We ran HSE12s on N incorporated on the C sublattice (next to 2 Hf, 1 Mo and 3 Zr) in MoZr2HfC4 (No. 2) (substituted fraction x = 1/16) and found that its density of states within about 0.4 eV of the Fermi level is 0.260 states/eV per atom.
We ran r2SCAN+SOC on As incorporated on the Se sublattice (site 3 of 3) in W2Nb2S5Se3 (No. 1) (substituted fraction x = 1/6) (remark: doubtful: it includes the strain energy of another functional's geometry) and found that its substitution energy is 1.55 eV.
We ran r2SCAN on the (100) surface of Nb6MoCr (I4/mmm) (11.3 Å film) (remark: doubtful: the cells may be in different spin or electronic states, so their differences needn't come from the stated change) and found that its work function is 4.48 eV.
When SnHf2SSe5 (No. 8) is calculated with rVV10, the lowest optical phonon at the zone centre (negative if imaginary) is 36.13 cm⁻¹.
We ran r2SCAN on the V2La3N6(101) surface (No. 139) (7.6 Å thin film) and found that its work function is 2.97 eV.
We ran HSE06 on TiLi2KCsSe4 (No. 3) and found that its volume is 29.7 Å³ per atom.
When a neutral Al monovacancy in Al2GaAg3 (No. 59) (24-site supercell) is calculated with mBEEF, the density of states within about 0.4 eV of the Fermi level is 0.278 states/eV per atom.
We ran HSE06 on the CuHfGeSi(101) surface (No. 129) (10.3 Å thin film) (remark: doubtful: it includes the strain energy of another functional's geometry) and found that its surface energy is 1.87 J/m².
When GaZn2AuBa (No. 42) is calculated with PBEsol, the density of states within about 0.4 eV of the Fermi level is 0.511 states/eV per atom.
When a neutral Al vacancy (site 3 of 5) in Ga3Al5P4As4 (R3m) (48-atom cell) is calculated with LDA (remark: doubtful: the moment doesn't fit the electron count, so bands are partly filled on this k-mesh), the net spin moment of the cell is 1.279 μB and the largest spin moment on one atom is 0.129 μB.
When BaZn2Al2Ga3 (Cm) is calculated with r2SCAN, the formation energy is -0.22 eV per atom.
When chalcopyrite ZGP (No. 122) is calculated with DD-RSH-CAM, the calculated widest gap near the Fermi level is 1.841 eV and the calculated gap between filled and empty levels is 1.841 eV. When it is measured, the band gap is 2.0 eV (single crystal, absorption edge and electroreflectance).
We ran HSE06 on Pb6PtNiSrBa (No. 38) and found that its formation energy is -0.41 eV per atom.
When Pd2Ir7La3 (No. 12) is calculated with r2SCAN, the lattice constant a is 9.284 Å, the lattice constant b is 5.363 Å and the lattice constant c is 9.448 Å.
When Ta3NbFe12 (Im-3m) is calculated with SevenNet-0 (machine-learned potential), the formation energy is -0.09 eV per atom.
We ran r2SCAN on the PdNbSi(010) surface (No. 62) (7.5 Å thin film) and found that its mean distance to the nearest neighbour is 2.474 Å, its distance between the film's outermost nuclei is 5.781 Å and its shortest distance between two atoms is 2.373 Å.
We ran PBEsol+DMFT on a two-dimensional crystal of PtVS4 (No. 12) (N = 2 layers) and found that its largest lasting moment of a d shell in the paramagnet is 0.734 μB, its largest instantaneous moment of a d shell is 1.891 μB and its mass enhancement of the quasiparticles is 1.669.
When GaInFe4Y4 (No. 12) is calculated with r2SCAN, the volume is 20.0 Å³ per atom.
When a neutral In monovacancy (5-fold site) in AlIn5As3Sb3 (No. 38) (pure-element reservoirs, 24-atom supercell) is calculated with LDA (remark: doubtful: it includes the strain energy of another functional's geometry), the formation energy is 0.73 eV.
We ran r2SCANh on Ge incorporated on the P sublattice in TiP2O6F2 (No. 147) (substituted fraction x = 1/6) (remark: doubtful) and found that its calculated widest gap near the Fermi level is 3.583 eV, its net spin moment of the cell is 0.500 μB and its largest spin moment on one atom is 0.041 μB.
We ran HSEsol on Fe6PtPdNi2 (P4mm) and found that its calculated band gap is 0.00 eV.
We ran rev-vdW-DF2 on a two-dimensional crystal of GaIn7Se8 (No. 160) (1-layer slab) and found that its calculated smallest direct gap is 1.557 eV.
When Al5As3Sb2 (No. 8) is calculated with MS2 (remark: doubtful: it includes the strain energy of another functional's geometry), the formation energy is -0.42 eV per atom.
When neutral interstitial N in AuPdLa2Mg4 (No. 38) (pure-element reservoirs, 32-atom supercell) is calculated with r2SCAN, the formation energy is -1.69 eV.